r2SCAN run on CLaLuO in R3m, uniaxially strained by -3% along [0001] finished: calculated bandgap energy = 0.3 eV
r2SCAN run on niobium dioxide in I4_1/a finished: calculated bandgap energy = 0.5 eV [experiment: NbO2 (distorted rutile, body-centred tetragonal, I41/a): band gap = 0.85 eV (film, optical absorption)]
PBE run on Cu5Nb in P6_322 finished: calculated bandgap energy = 0.0 eV
PBEsol run on alumotantite (aluminum tantalate), -1% (001) biaxial strain finished: calculated bandgap energy = 3.3 eV
revPBE run on Hf2PtZn in P4mm, in the Ti2PtZn lattice finished: calculated bandgap energy = 0.0 eV
LAK run on GeIrNi3Si3 in Pm finished: calculated bandgap energy = 0.0 eV
HSE06@PBE run on GaAl2Sb3 in Cc finished: calculated bandgap energy = 1.5 eV
GW (G₀W₀@PBE) run on hexagonal lanthanum chloride, -2.4% (0001) biaxial strain finished: calculated bandgap energy = 7.3 eV [experiment: unstrained LaCl3 (P63/m): band gap = 7.0 eV]
HSE06 run on In2PAs in R3m finished: calculated bandgap energy = 0.6 eV
LDA run on GaAlSb2 in R3m finished: calculated bandgap energy = 0.4 eV
r2SCAN run on GeHf2O8Ti in P2, uniaxially strained by -1.5% along [001] finished: calculated bandgap energy = 3.5 eV
LDA run on ZB indium arsenide, -2% (001) biaxial strain finished: calculated bandgap energy = 0.0 eV [experiment: unstrained InAs (sphalerite, F-43m): band gap = 0.36 eV (at Γ)]
PBE run on 2H-copper gallium oxide in P6_3/mmc, -0.5% (0001) biaxial strain finished: calculated bandgap energy = 0.8 eV [experiment: unstrained CuGaO2 (phase not stated): optical gap = 3.6 eV (direct absorption edge, at F and L points)]
HSE06@PBE run on KLaO6Sn2 in Fm-3m finished: calculated bandgap energy = 2.8 eV
LDA run on lutetium tetraboride in P4/mbm, in the YB4 lattice finished: calculated bandgap energy = 0.0 eV
HSEsol run on TaVS5 in Pmm2 finished: calculated bandgap energy = 1.2 eV